Simulation summary

| Compound | Space group | System | Method | Remark | Result | expt. |
|---|---|---|---|---|---|---|
| Rb2CdSiO4 | P2_1 | - | r²SCAN | - | average volume per atom 17 Å³/atom | Rb2CdSiO4 (C2221): volume = 16.46 Å³/atom (diffraction) |
| KNa2Cu3As2 | R-3m | temperature: 600, bands: hse06, carriers: electrons, doping: 20 | r2SCAN's bands fitted to HSE06's (with spin-orbit coupling) | - | HSE06+SOC band gap of the bands used 1.19 eV | - |
| HgF | I4/mmm | - | rev-vdW-DF2 | - | density ρ 9.58 g cm⁻³; signed distance to the hull of all other phases (positive above) -141 meV atom⁻¹ | density = 8.73 g/cm³ (given as specific gravity) |
| NaCdP | Pnma | - | r²SCAN | - | DOS effective mass of electrons mde 0.08 mₑ; smallest principal value of the conduction-band effective mass tensor 0.08 mₑ; effective electron mass mn* in the direction of largest mass 0.10 mₑ; vertical energy gap from the conduction band edge to the next band up 0.47 eV; DOS effective mass md* for holes 1.19 mₑ; minimum eigenvalue of the hole effective-mass tensor 0.45 mₑ | - |
| PdAgBi4 | P4/mmm | - | GGA-PBE | - | density ρ 10.99 g cm⁻³; signed distance to the hull of all other phases (positive above) 71 meV atom⁻¹; cohesive energy 2.77 eV/atom; D(EF) 0.51 per eV per atom | - |
| BaSi2B2O8 | P-3 | - | r²SCAN | - | signed distance to the hull of all other phases (positive above) 11 meV atom⁻¹ | - |
| YCl3 | P6_3/m | - | r2SCAN+rVV10 | - | density ρ 3.45 g cm⁻³; cohesive energy 4.77 eV/atom | YCl3 (C2/m): density = 2.67 g/cm³, cohesive energy = 4.64 eV per atom (heats of formation) |
| Ba2SrWO6 | P2_1/c | - | r²SCAN | - | average volume per atom 16 Å³/atom | - |
| WOBr3 | Immm | - | HSE06, on the structure from r2SCAN | - | HSE06 electronic dielectric constant 5.16 | - |
| tetragonal TlInTe2 | I4/mcm | - | r2SCAN+rVV10 | - | density ρ 7.27 g cm⁻³; signed distance to the hull of all other phases (positive above) -83 meV atom⁻¹; cohesive energy 2.98 eV/atom | - |
| RaIF | P4/nmm | - | r2SCAN+rVV10 | - | average volume per atom 31 Å³/atom | - |
| PrB2C2 | P4/mbm | - | r2SCAN+rVV10 | - | ΔEf -0.5 eV/atom | - |
| Rb4MgMoN4 | I222 | - | r²SCAN | - | density ρ 4.13 g cm⁻³; signed distance to the hull of all other phases (positive above) 76 meV atom⁻¹; cohesive energy 3.38 eV/atom | - |
| M-fergusonite SmTaO4 | - | - | the Hubbard-I limit (on PBEsol, with multiplets scaled to measurement) | - | f-ion valence in the Hubbard-I approximation 3; valence-band-to-f charge-transfer energy in the Hubbard-I approximation 4.6 eV | - |
| KICl4 | I4/mcm | - | r2SCAN+rVV10 | - | density ρ 2.78 g cm⁻³; signed distance to the hull of all other phases (positive above) -55 meV atom⁻¹; cohesive energy 2.32 eV/atom | - |
| SmTm | Fd-3m | - | GGA-PBEsol | - | isochoric thermal pressure coefficient γV at 300 K calculated with PBEsol 1.36 MPa/K; absolute value of the thermal pressure coefficient at 300 K (PBEsol) 1.36 MPa/K | - |
| LiAg2Sn | P4/mmm | - | r²SCAN | - | ΔEf -0.1 eV/atom | - |
| NaAlS2 | I4/mcm | - | r2SCAN+rVV10 | - | net spin moment 0.0 μB/atom | - |
| PClO3 | P21 | - | r2SCAN+rVV10 | - | average volume per atom 15 Å³/atom | - |
| SrAgIn3 | I4mm | element: Sr | PET-MAD, harmonic (on a structure that the potential relaxed and DFT didn't) | - | lowest Γ-point optical phonon frequency from a machine-learned potential (negative if imaginary) 54 cm⁻¹; ML-potential frequency of the top Gamma-point phonon excluding the LO shift 173 cm⁻¹; lowest phonon frequency at cell-doubling wavevectors from a machine-learning potential (negative if imaginary) 35 cm⁻¹; MLIP minimum phonon frequency ω_min (negative if imaginary, otherwise 0) 0 cm⁻¹; highest phonon wavenumber calculated with a machine-learning force field 180 cm⁻¹; average phonon frequency from a machine-learning interatomic potential 94 cm⁻¹ | - |
| CLYC (Cs2LiYCl6) | - | - | r²SCAN | - | high-frequency dielectric constant ε∞ 2.87 | - |
| ThIrBe | P-62m | - | the learned potential PET-MAD, at its own relaxed structure and not DFT's | - | equilibrium volume predicted by a machine-learned interatomic potential 19.26 Å³/atom; MLFF-predicted E_form after MLFF relaxation -0.641 eV/atom; ΔE_MLIP vs. competing phases (all phases MLIP-relaxed) 130 meV atom⁻¹ | - |
| DyIr3Be2 | P6/mmm | - | r²SCAN | - | ΔEf -0.7 eV/atom | - |
| gamma-Si3N4 | - | - | r²SCAN | - | signed distance to the hull of all other phases (positive above) 161 meV atom⁻¹ | - |
| NaSeCN | R3m | - | r²SCAN | - | net spin moment 0.0 μB/atom | - |
| K2PdBi | Cmcm | - | r2SCAN+rVV10 | the magnetic order is undecided | max. atomic moment 0.11 Bohr magnetons; saturation magnetic polarisation Js 0.04 T; absolute spin polarisation at the Fermi level 47 %; energetic preference for ferromagnetism over the lowest-lying alternative ordering 2 meV per magnetic atom | - |
| Ti2Os | I4/mmm | - | PBEsol with the coupling to phonons | - | Sommerfeld coefficient 10.82 mJ/(mol K²) | - |
| ScWC2 | P63/mmc | - | r²SCAN | - | density ρ 9.48 g cm⁻³; cohesive energy 7.26 eV/atom; D(EF) 0.74 per eV per atom | - |
| Cs4Pb3F10 | Pc | - | r²SCAN | - | ΔEf -2.7 eV/atom | - |
| Cs2HgS | R3m | - | HSE | - | calculated band gap Eg 2.3 eV | - |
| Li2SrAg2 | I4/mmm | - | r²SCAN | - | ΔEf -0.2 eV/atom | - |
| CsZnInF6 | Imma | - | r²SCAN | - | ΔEf -2.8 eV/atom | - |